Crystal, Symmetry, System, Functional, Remark, Result, experiment
Mg2CoAs2O8, P-1, -, HSE06 hybrid DFT, -, net magnetization 0.23 μ_B/atom, -
Ba3SrTa2O9, P-3m1, -, DFT (PBEsol), -, mean atomic volume 15.4 Å^3/atom, Ba3SrTa2O9 (P63/mmc): volume 16.34 Å³/atom (diffraction)
Ti2Rh2Co2ZnAl, P-4m2, -, r²SCAN+rVV10, -, mean atomic volume 12.9 Å^3/atom, -
Au5CoNi2, I4/mmm, -, MS2, -, electronic density of states near the Fermi level (within about 0.2 eV) 0.434 states/eV per atom; spin polarization near E_F -25.80 %; maximum spin magnetic moment on a single atom 2.075 Bohr magnetons, -
PbVO3, P21/m, ferromagnetic, WC, -, net magnetization 0.20 μ_B/atom, -
Zr2FeIr2CoAl2, P-4m2, -, PET-OMat-S (machine-learned potential), -, mean atomic volume 15.1 Å^3/atom, -
AgTlTe2, I-42d, -, DFT (PBEsol), -, formation energy -0.06 eV per atom, "AgTlTe2 (phase not stated): formation enthalpy -62.1 kJ/mol (298 K, EMF)"
TaTiCo3Cu, R3m, -, DFT (PBEsol), without LO-TO splitting, top zone-centre optical mode 407 cm^-1, -
Sn4SiCGe4, P1, "+1% (001) biaxial strain, out-of-plane dimension fixed", r2SCAN meta-GGA, -, average nearest-neighbor distance 2.322 angstrom; d_min(Ge–first shell) 2.432 angstrom; longest Ge–X distance (X = first-shell neighbor) 2.685 angstrom, -
Sr2UNiO6, Fm-3m, -, DFT (PBEsol), -, unit cell dimension a 8.106 angstrom; crystallographic density D_x 7.082 g/cc; average nearest-neighbor distance 2.173 angstrom, -
V2Mo2O7, C2/m, -, r2SCAN meta-GGA, -, crystallographic density D_x 4.974 g/cc; average nearest-neighbor distance 1.924 angstrom; unit cell dimension a 5.907 angstrom; lattice constant b 8.632 angstrom; lattice parameter c 5.426 angstrom; β (conventional cell) 101.6 deg, -
NbMoWPt2Si6, P1, -, HSE06 hybrid DFT, -, calculated VBM–CBM gap 0.00 eV, -
Ti2S, P63/mmc, in the unit cell of Ti2Se, DFT (PBEsol), -, single-crystal elastic constant C33 217.4 GPa; single-crystal elastic constant C44 73.95 GPa; Poisson's ratio ν_H in the Hill approximation 0.212; longitudinal sound velocity v_l (polycrystalline) 6.568 km s⁻¹; S-wave velocity of the polycrystalline material 3.969 km s⁻¹; θ_D from the mean sound velocity 508.6 K, -
Mn5SeTe4, I-4m2, -, MACE-MPA-0 (machine-learned potential), not the ground state, G_Hill 12.78 GPa; VRH Young's modulus 34.53 GPa; single-crystal elastic constant C11 58.46 GPa; single-crystal elastic constant C12 22.24 GPa; single-crystal elastic constant C13 32.98 GPa; single-crystal elastic constant C33 54.24 GPa, -
RaHg2P2, P-3m1, -, r2SCAN meta-GGA, -, formation energy -0.40 eV per atom, -
Ti3Ag3Co2, R-3m, -, r2SCAN meta-GGA, "doubtful: a missing or small moment may come from starting with too little spin, or none", formation energy 0.30 eV per atom, -
Hf3ScAs2, P-4m2, -, PET-OMat-S (machine-learned potential), -, formation energy -0.70 eV per atom, -
Ti2Pd3Au4, C2/m, -, HSE06 hybrid DFT, -, calculated VBM–CBM gap 0.00 eV, -
Heusler FeCo2Ge, Fm-3m, -, RPA@PBEsol, doubtful: it includes the strain energy of another functional's geometry, formation energy -0.16 eV per atom, "formation enthalpy -46.39 kJ/mol (powder, 298 K, high-temperature direct synthesis calorimetry)"
NaHTe, P4/nmm, -, rev-vdW-DF2, -, minimum optical phonon frequency ω_min at the Γ point (imaginary modes negative) 22.67 cm^-1; threshold energy for strong absorption (10 per micrometer) 3.495 eV; reflectance (589 nm) 17.04 %; n(589 nm) 2.399; Im(ñ) at 589 nm 0.116; n(193 nm) 1.158, -
USn2, Cmmm, -, TASK, -, calculated VBM–CBM gap 0.00 eV, -
Hf2Ni2AlAs, I-42d, uniaxial strain ∥ [001]: -1%, MACE-MPA-0 (machine-learned potential), -, mean atomic volume 16.9 Å^3/atom, -
Ta6CrMo5, Immm, -, MACE-MPA-0 (machine-learned potential), -, mean atomic volume 16.6 Å^3/atom, -
TaAl8, I4/mmm, -, EAM (force field), -, mean atomic volume 16.4 Å^3/atom, -